Simulation summary

CoFeNiTi [Pmm2] / r²SCAN (remark: doubtful) / net spin moment 0.9 μ_B/atom
Cs6Fe2O5 [C2/m] / PBE+U / net spin moment 0.0 μ_B/atom
MoN2V [P4/mmm], same cell size and shape as HfMoN2 / AM05 / net spin moment 0.2 μ_B/atom
Br3CuPRb4 [P-6m2], at p = 2 GPa / HSE06 (remark: doubtful: the k-mesh, or the interpolation on it, may be too coarse) / net spin moment 0.0 μ_B/atom
tetrataenite (FeNi), ε_biax = +2% in the (001) plane, all other strains zero / AM05 / net spin moment 1.6 μ_B/atom [measured: unstrained Fe0.5Ni0.5 (alloy, Fm-3m): saturation moment per atom = 1.65 μB (magnetisation)]
rutile CoF2 / HSEsol / net spin moment 0.0 μ_B/atom
MnCoIn [F-43m] / PBEsol / net spin moment 1.5 μ_B/atom
Nb2O8TiV [Cm] / LDA / net spin moment 0.2 μ_B/atom
TlCoRhF6 [P42nm] / r²SCAN / net spin moment 0.3 μ_B/atom
Fe3Hf2Tc [P6_3/mmc] / PBE / net spin moment 0.0 μ_B/atom
F4KMnNa [I4mm] / r²SCAN / net spin moment 0.7 μ_B/atom
La3O10Re2 [C2/m], -0.75% isotropic strain within the (001) plane / LAK / net spin moment 0.1 μ_B/atom
Cr3LiO8 [Pnnm], uniaxial strain ∥ [001]: +2% / r2SCAN0 (remark: not the ground state) / net spin moment 0.2 μ_B/atom
RbCdFeF6 [Imma] / r²SCAN / net spin moment 0.0 μ_B/atom
Mn4PbO8 [C2/m] / r²SCAN / net spin moment 1.2 μ_B/atom
O8RuTaTi2 [Pmmm] / SCAN / net spin moment 0.1 μ_B/atom